Computed values

Calculations on the (010) surface of Mo2C in Pbcn (6.1 Å film) with DFT (PBEsol) (remark: doubtful: it includes the strain energy of another functional's geometry) yield a γ_surf of 3.45 J/m2.
Calculations on a two-dimensional crystal of Bi3 Se4 in R3̄m, rhombohedral (2 ML) with rVV10 yield an electron work function of 4.72 eV.
Calculations on the RuB2-type osmium diboride(100) surface (5.7 Å thick) with MS2 yield an electron work function of 5.14 eV.
Calculations on the (11-20) surface of MgGePAs in R3m (8.0 Å film) with DFT (PBEsol) yield a computed min. direct gap of 0.402 eV.
Calculations on a neutral missing Si atom (next to 4 Ge) in C1 Ge1 Si2 in P3m1, trigonal (supercell size: 32 atoms) with DFT (PBEsol) (remark: doubtful) yield a density of states within about 0.4 eV of the Fermi energy of 0.168 states/eV per atom.
With DFT (PBEsol), we obtain for the (001) surface plane of AlTaO₄ (aluminum orthotantalate) in C2/m, monoclinic (18.4 Å thick) an electron affinity (EA) of 3.07 eV.
Calculations on a Pb dopant on an As site (site 2 of 2) in As1 Nb3 P2 in Imm2, orthorhombic (Pb doping level: 16.7%) with DFT (PBEsol) yield a density of states within about 0.4 eV of the Fermi energy of 0.310 states/eV per atom.
With DFT (PBE), we obtain for Ge2 Se1 Sn2 Te3 in Cm, monoclinic a density of 5.792 g/cm³, an average nearest-neighbor distance of 2.793 Å, a cell length a of 8.925 Å, a lattice parameter b of 8.625 Å, a c lattice constant of 7.517 Å and a β angle of the conventional unit cell of 123.2 °.
With DFT (PBE), we obtain for the Mg3 O4 Zn1(100) surface in I4/mmm, tetragonal (10.7 Å thick) a computed min. direct gap of 2.789 eV.
Calculations on a Sb dopant on a Pb site in Cl1 H1 O1 Pb1 in Pnma, orthorhombic (sublattice concentration 1/8) with HSE06@PBE yield a computed maximum bandgap in the neighbourhood of the Fermi energy of 2.429 eV, a computed HOMO-LUMO energy gap ΔE_HL of 1.454 eV, a total spin magnetic moment of the cell of 1 Bohr magnetons and a maximum atom-resolved spin moment of 0.305 Bohr magnetons.
With revTPSS, we obtain for a Te dopant on a P site in 2H-aluminum monophosphide (sublattice concentration 1/18) (remark: doubtful: it includes the strain energy of another functional's geometry) a ΔE_sub of 1.68 eV.
With DFT (PBE), we obtain for neutral interstitial Al in MgCu2-type SrAl₂ in Fd3̄m, cubic (24-atom host supercell, Al-rich regime) (remark: doubtful: it includes the strain energy of another functional's geometry) a defect formation energy of 2.15 eV.
With HSE06@PBE, we obtain for a sheet of InGaSeTe in Cm (2 layers) (remark: doubtful) an ionisation energy of 5.41 eV.
With GFN1-xTB (tight binding), we obtain for Ge9 Sn1 in Cm, monoclinic a density of states within about 0.4 eV of the Fermi energy of 0.087 states/eV per atom.
With DFT (PBEsol), we obtain for NiWO4 in P2/c (remark: not the ground state) a cell length a of 4.530 Å, a lattice parameter b of 5.624 Å, a c lattice constant of 4.893 Å, a density of 8.166 g/cm³, an average nearest-neighbor distance of 1.878 Å and a β angle of the conventional unit cell of 90.13 °. Experimentally, NiWO4 (P2/c) has a = 4.599, b = 5.661, c = 4.907 Å (powder, on the paper's own axes).
Calculations on Au1 Sb1 Te2 in R3m, rhombohedral with PET-MAD-S 1.6 (machine-learned potential) yield a lowest zone-center optical phonon frequency (negative if imaginary) of 60.13 cm⁻¹.